compound  space group  system  theory  remark  result  measured
ordered Sn0.125Si0.875  No. 215  -0.5% biaxial strain in the (001) plane  DFT-PBE  -  density 2.981 g/cm³; average distance from each atom to its closest neighbor 2.408 Å; shortest bond length from Sn to its first coordination sphere 2.541 Å; maximum distance from Sn to its first-shell neighbors 2.541 Å; lattice strain Δd/d0 of the (001) planes 0.382 %  -
ordered Mo0.75W0.25S2  No. 44  -  GFN1-xTB (tight binding)  doubtful: it relaxed to a cell whose proportions differ from the given one's by over 8%  lowest Γ-point phonon frequency excluding acoustic modes (imaginary reported as negative) 21.60 cm⁻¹  -
YScInN3  Cm  -  DFT-PBEsol  -  formation energy from the elements -1.2 eV/atom  -
NaH2As3O9  No. 2  +0.5% biaxial strain in the (001) plane  DFT-PBEsol  -  volume 12 Å³/atom  unstrained NaH2As3O9 (P-1): volume = 11.56 Å³/atom (diffraction)
α-Ga2O3  No. 167  +1.2% uniaxial strain along [0001]  DFT-PBE  -  ⟨ε⊥⟩ -0.258 %  -
Al5PAs4  R3m  +1% biaxial strain in the (0001) plane  PET-OMat-S (machine-learned potential)  -  volume 23 Å³/atom  -
NbMo2WSe8  No. 25  -  r2SCAN+D3(BJ)  -  unit-cell edge length a 3.342 Å; lattice parameter b 12.89 Å; cell parameter along the c axis 5.792 Å; density 7.324 g/cm³; average distance from each atom to its closest neighbor 2.535 Å; shortest bond length from Mo to its first coordination sphere 2.530 Å  -
YBi2  No. 63  -  DFT-PBEsol  -  volume 28 Å³/atom  -
WZrS4  -  sheet  hybrid DFT (HSE06)  doubtful: this k-mesh is coarse for a metal  work function 5.4 eV  -
TaRuCoAl  P4mm  -  MACE-MPA-0 (machine-learned potential)  without LO-TO splitting  highest Γ-point phonon frequency 338 cm⁻¹  -
ordered Cd0.5Hg0.5S  No. 156  -3.6% biaxial strain in the (10-10) plane, other dimensions held  DFT-PBE  -  lowest Γ-point phonon frequency excluding acoustic modes (imaginary reported as negative) 25.99 cm⁻¹  -
ordered SnSe0.2Te0.8  No. 139  -  DFT-PBE  doubtful: it includes the strain energy of another functional's geometry  formation energy from the elements -0.3 eV/atom  -
ordered WSe1.5Te0.5  -  two-dimensional (2D) nanosheet, +2% biaxial strain in its plane  LDA+SOC  -  computed Eg 0.9 eV  -
MgZnTi2O6  No. 15  -  DFT (r2SCAN)  -  average distance from the Ti site to its 4 nearest neighbors 1.834 Å  -
Sn2Si4CGe5  No. 1  -  GFN1-xTB (tight binding)  -  volume 22 Å³/atom  -
AlN  -  two-dimensional (2D) nanosheet  DFT-PBEsol  -  in-plane ⟨Y2D⟩ 111.4 N/m  -
Sr2HfZrN4  C2/m  -  DFT-PBEsol  -  volume 14 Å³/atom  -
Sc2GaN3  No. 164  +2.4% biaxial strain in the (0001) plane, other dimensions held  DFT (r2SCAN)  -  hole eff. mass (directional harmonic avg.) 0.652 m₀; strain energy 20.63 meV/atom; direction-averaged in-plane stress σip (positive for tension) 12.20 GPa  -
Zr3Zn  No. 25  -  revTPSS  -  mean density of states in a window of roughly ±0.2 eV centred on EF 1.015 states/eV per atom  -
PtZnSeTe  P4/mmm  -2.4% uniaxial strain along [110]  PET-MAD-S 1.6 (machine-learned potential)  -  volume 20 Å³/atom  -
KCrVO5  Pmn21  -  PBE+U  -  net spin moment 0.2 μ_B/atom  -
orthorhombic ZnGeN2  -  -0.5% biaxial strain in the (001) plane  DFT-PBE  -  strain energy 0.856 meV/atom; direction-averaged in-plane stress σip (positive for tension) -1.897 GPa  -
GeS  R3m  -  DFT-PBE  -  computed Eg 0.5 eV  GeS (orthorhombic, Pnma): band gap = 1.8 eV
Ge7Sn  Cm  -  GFN1-xTB (tight binding)  -  Voigt–Reuss–Hill shear modulus 29.14 GPa; polycrystalline Young's modulus (Hill) 76.47 GPa; ν_VRH 0.312; empirically predicted hardness HV 4.400 GPa; longitudinal sound velocity vl (polycrystalline) 4.544 km/s; isotropic aggregate VS 2.374 km/s  -